DFT results

ScBrI2 in C2/m, at 6 GPa by HSE06+D3 => calculated band gap 1.88 eV
Mg2AsH in R-3m by PET-MAD-S 1.6+D3(BJ) (machine-learned potential) => bulk modulus 45 GPa
ZrPbTeSe6 in Cm by DFT-r2SCAN (remark: doubtful: the cell and its end members may not have kept one structure) => energy of mixing from Pb2TeSe6 and Zr2TeSe6 in the C2/m structure 55.60 meV/atom
Si3C in C2/m, +1.5% biaxial strain in the (001) plane, other dimensions held by DFT-HSE06 => density of states within about 0.2 eV of the Fermi level 0.112 states/eV per atom, energy relative to the unstrained cell 5.470 meV/atom, mean in-plane stress, positive in tension 3.850 GPa
Hg3Zn3SeTe5 in P3m1, at 1.5 GPa by DFT-r2SCAN => lowest optical phonon at the zone centre (negative if imaginary) 10.92 cm⁻¹
Ag2GaBS4 in I-4 by PET-OMat-S (machine-learned potential) => bulk modulus 72 GPa
MgZn2O3 in Immm by RPA@r2SCAN => formation energy -2.12 eV per atom
dicobalt silicide in Fm-3m by DFT (LDA) => magnetic moment 0.12 μB per atom
CdZn4S3Te2 in R3m by HSE12s => calculated smallest direct gap 1.333 eV
SnHf2S2Se4 in C2 by r2SCAN+rVV10 => lowest optical phonon at the zone centre (negative if imaginary) 46.41 cm⁻¹
CuHg2GaTe2S2 in C2 by optPBE-vdW => volume 27.8 Å³ per atom
RbCd4P2As in P4/mmm by MS1 => hole mass (harmonic mean over directions) 0.240 m_e
TaSe2F in Imma by rev-vdW-DF2 => calculated band gap 0.00 eV
brookite titanium dioxide by r2SCAN0 => volume 10.5 Å³ per atom; vs measured: volume = 10.72 Å³/atom (diffraction)
Ba3Pd3Zn3GaSi2 in Cm by DFT-r2SCAN => formation energy -0.52 eV per atom
Ba2AuTlO4 in P4/mmm by DFT (LDA) => density of states within about 0.2 eV of the Fermi level 0.044 states/eV per atom
MnCoNiZn in F-43m by DFT-HSE06 (remark: doubtful) => formation energy -0.19 eV per atom
Cd2ZnSSe2 in Imm2 by DFT-HSE06 => calculated smallest direct gap 1.804 eV
AgCd2Ga in R3m by PET-MAD-S 1.6 (machine-learned potential) => bulk modulus 62 GPa
HfAs in P4/nmm by DFT-HSE06 => lowest optical phonon at the zone centre (negative if imaginary) 51.88 cm⁻¹
WMo in P21/m by r2SCAN+SOC => volume 15.8 Å³ per atom
Ca2SiGe3O10 in P-1 by MACE-MPA-0+D3(BJ) (machine-learned potential) => transverse speed of sound in a polycrystal 3.822 km/s, elastic Debye temperature 568.0 K
Ta2NiAl3 in P63/mmc, at 20 GPa by PET-OMat-S (machine-learned potential) => volume 13.4 Å³ per atom
In4SnSb in P4mm by DFT-HSE06 => density of states within about 0.2 eV of the Fermi level 0.407 states/eV per atom